Calculated properties

## Bi2TeO6 in Aea2, -1.5% biaxial strain in the (001) plane
DFT-PBEsol results
mean atomic volume: 13.2 Å^3/atom

## antifluorite Mg2Ge in Fm-3m, +1% biaxial strain in the (111) plane
DFT-HSE06 results
mean atomic volume: 22.0 Å^3/atom

## CuAuLi8 in I41/a
r²SCAN+SOC results
mean atomic volume: 15.9 Å^3/atom

## La4RhAg3 in Pmm2, -1.5% biaxial strain parallel to (100)
DFT-PBEsol results
mean atomic volume: 26.0 Å^3/atom

## Ti2CoAl5 in P4/mmm
DFT-PBEsol results
mean atomic volume: 14.5 Å^3/atom

## Zr2PdNiCu2In2 in P-4m2
DFT-PBEsol results
mean atomic volume: 16.1 Å^3/atom

## MnFe3B4 in C2/m
MACE-MPA-0 (machine-learned potential) results
mean atomic volume: 7.8 Å^3/atom

## ReCoSi in P-62m
MACE-MPA-0 (machine-learned potential) results
mean atomic volume: 12.1 Å^3/atom

## WMo in Cmm2, +2% biaxial strain parallel to (001)
WC results
mean atomic volume: 16.0 Å^3/atom

## Nb11W in Immm, at p = 5 GPa
GFN1-xTB (tight binding) results
mean atomic volume: 18.0 Å^3/atom

## rock-salt cadmium monosulfide in Fm-3m, at p = 7.5 GPa
DFT-PBEsol results
mean atomic volume: 18.3 Å^3/atom
expt.: CdS (F-43m) at ambient pressure: volume = 24.81 Å³/atom (diffraction)

## CoPt6Al in P4/mmm
EAM (force field) results
mean atomic volume: 14.5 Å^3/atom

## ScInAl2O6 in Cm
SevenNet-0 (machine-learned potential) results
mean atomic volume: 11.0 Å^3/atom

## LaFI2 in R3m
SevenNet-0+D3(BJ) (machine-learned potential) results
mean atomic volume: 30.7 Å^3/atom

## TiMnO3-II
CHGNet 0.3.0 (machine-learned potential) results
remark: not the ground state
mean atomic volume: 11.1 Å^3/atom
expt.: TiMnO3 (R-3): volume = 10.89 Å³/atom (diffraction)

## NaIn2Br3 in Immm
DFT-PBEsol results
mean atomic volume: 31.6 Å^3/atom